DFT results

PBE+D3(BJ) run on AlB2As3 (space group P3m1) finished: volume = 16 Å³/atom
DFT-PBEsol run on Li2NaBi (space group Fm-3m, #225) (remark: without LO-TO splitting) finished: highest zone-center phonon frequency = 285 cm-1
DFT (r2SCAN) run on YScIn2N4 (space group Cm) finished: density = 6.757 g/cm³, mean distance to the nearest neighbour = 2.296 Å, lattice constant a = 11.00 Å, lattice constant b = 3.328 Å, lattice constant c = 5.710 Å, β of the conventional cell = 99.33 °
DFT-PBEsol run on cubic PbHfO3 (space group Pm-3m), at 6 GPa (remark: doubtful) finished: hole mass (harmonic mean over directions) = 0.458 m_e
DFT-PBEsol run on NaI (space group Fm-3m) finished: volume = 32 Å³/atom; vs experimental value: volume = 33.90 Å³/atom (diffraction)
DFT-PBE run on ScInSi2O7 (space group C2, #5), +0.75% [010]/[001] shear strain finished: mean electron effective mass = 0.55 m_e
vdW-DF2 run on HfTe2 (hafnium ditelluride) (space group P-3m1, #164) (remark: doubtful: the gap is so narrow that the bands may be crossed or inverted) finished: calculated smallest direct gap = 0.670 eV
DFT-PBEsol run on GeSi7 (space group Amm2) finished: volume = 20 Å³/atom
hybrid DFT (HSE06) run on H2MnO2, sheet, biaxially strained in plane by +2% finished: electron affinity = 1.4 eV
WC run on IrCoSi4 (space group R-3m), at 1.5 GPa finished: density of states within about 0.2 eV of the Fermi level = 0.336 states/eV per atom
r2SCAN+D3(BJ) run on Al2Ge4O11 (space group P-1) finished: volume = 13 Å³/atom
SevenNet-0 (machine-learned potential) run on zinc blende ZnTe, (001) biaxial strain, ε∥ = +2.4%, ε⊥ = 0 (remark: without LO-TO splitting) finished: highest zone-center phonon frequency = 143 cm-1; vs experimental value: unstrained ZnTe (zinc blende, F-43m): highest zone-centre phonon = 177 cm⁻¹ (single crystal, 300 K, off-resonance Raman)